At the DFT (PBE) level, Be2Zn6S6TeSe [Pm] (remark: doubtful: it includes the strain energy of another functional's geometry) shows a formation energy of -0.71 eV per atom.

When SrRu2As2 (I4/mmm) is measured, a = 4.171, c = 11.184 Å (ThCr2Si2-type tetragonal, powder XRD). At the DFT (PBEsol) level, SrRu2As2 [I4/mmm] shows a unit cell dimension a of 4.165 Å, a c lattice constant of 10.98 Å, a ρ_calc of 7.668 g/cm3, a mean NN distance of 2.592 Å and a shortest interatomic distance d_min of 2.410 Å.

At the PET-OMAD-S (machine-learned potential) level, PbZnS2 [Cm] shows a V/N of 24.0 A^3/atom.

At the DFT (LDA) level, a (10-10)-oriented MgYTl surface [P-62m] (13.1 Å thick film) shows a work function φ of 3.15 eV.

According to MACE-MPA-0 (machine-learned potential), a (010)-oriented TiSi surface [Cmmm] (8.3 Å thick film) has a specific surface energy of 1.23 J m-2.

According to DFT (PBE), In2GaAlAs3N [Pm] has a ρ_calc of 5.178 g/cm3, a mean NN distance of 2.273 Å, a unit cell dimension a of 6.509 Å, a lattice parameter b of 3.997 Å, a c lattice constant of 6.966 Å and a conventional unit-cell parameter β of 90.30 deg.

According to DFT (PBEsol), a 2D sheet of TaNbS2Se2 [Cm] (2L) has a work function φ of 5.82 eV.

As measured, MgGeO3 (C2/c) has a volume of 10.88 Å³/atom (293 K, diffraction). At the PET-MAD-S 1.6 (machine-learned potential) level, clinopyroxene MgGeO3 shows a V/N of 10.9 A^3/atom.

According to PBE+D3(BJ), a neutral Bi-on-Te antisite (5-fold site) in BiSb3S3Te3 [Cm] (30-atom cell, from the pure elements) has a formation energy of 0.64 eV.

At the rSCAN level, a (100)-oriented Ga3AsSb2 surface [I-4m2] (8.4 Å thick film) (remark: doubtful: it includes the strain energy of another functional's geometry) shows a specific surface energy of 0.57 J m-2.

According to MACE-MPA-0 (machine-learned potential), a neutral selenium monovacancy in K2Se [I4/mmm] (+1.5% biaxial (001) strain, 24-atom supercell, K-rich conditions) (remark: doubtful) has a formation energy of 0.60 eV.

According to DFT (r2SCAN), a (001)-oriented MoFe2B4 surface [Immm] (18.7 Å thick film) has a density of states within about 0.2 eV of the Fermi energy of 0.377 states/eV per atom, a spin polarization near E_F of -43.07 % and a largest local spin magnetic moment μ_spin of 1.980 μB.

At the rev-vdW-DF2 level, W2S3Se [Pm] shows a V/N of 18.7 A^3/atom.

According to DFT (r2SCAN), Ca3GeS [Pnma] has a formation energy of -1.34 eV per atom.

At the PBE+D3(BJ) level, AlInGa2SbAs3 [Pm] shows a calculated energy gap of 0.31 eV.

At the DFT (PBE) level, a neutral Ge vacancy (next to 1 Ge and 3 Sn) in Sn3Ge2Si [P3m1] (24-atom cell, from the pure elements) (remark: doubtful: it includes the strain energy of another functional's geometry) shows a formation energy of 0.66 eV.

According to DFT (PBE), a neutral interstitial hydrogen atom in WTiIr2O8 [Immm] (24-site supercell, all Δμ = 0 relative to the elemental phases) (remark: doubtful: it includes the strain energy of another functional's geometry) has a formation energy of 0.24 eV.

According to PET-OMAD-S (machine-learned potential), TiMo3CN [Imm2] (remark: without LO-TO splitting) has a highest Γ-point phonon frequency of 686 cm-1.

According to DFT (PBEsol), Si substituting for Ga in a sheet of GaSe (1 in 18) has a unit cell dimension a of 3.775 Å, a thickness t measured between outermost atomic centres of 4.842 Å, an avg. dopant–NN distance (4 neighbors) of 2.378 Å and a relative variation of the area per atom of 0.908 %.

According to DFT (PBEsol), a (11-20)-oriented CaAl2Si2 surface [P-3m1] (6.2 Å thick film) has a mean NN distance of 2.574 Å, a separation of the film's two opposite outermost atomic planes of 4.507 Å and a shortest interatomic distance d_min of 2.456 Å.

According to DFT (PBEsol), a (11-20)-oriented FePd surface [R-3m] (5.3 Å thick film) has a work function φ of 4.52 eV.

At the PET-OMAD-S (machine-learned potential) level, BeZnCdTe3 [Cc] shows a polycrystalline shear modulus in the Voigt-Reuss-Hill approximation of 21.79 GPa, an isotropic Young's modulus in the Voigt–Reuss–Hill (VRH) scheme of 56.72 GPa, a highest zone-center phonon frequency of the computed cell of 449.3 cm-1, an energy of mixing ΔE_mix (reference states: BeZn2Te3 and BeCd2Te3, both in space group Imm2) of 3.526 meV per atom, a Hill-averaged Poisson ratio of 0.301 and a longitudinal wave velocity of the polycrystalline aggregate of 3.670 km/s.

At the HSE06@PBE level, a (11-20)-oriented HfSiC2 surface [P3m1] (6.7 Å thick film) shows a valence band maximum below the vacuum level of 4.15 eV.

At the DFT (r2SCAN) level, a (100)-oriented PtNiSi2 surface [Pmn21] (3.5 Å thick film) shows a specific surface energy of 1.70 J m-2.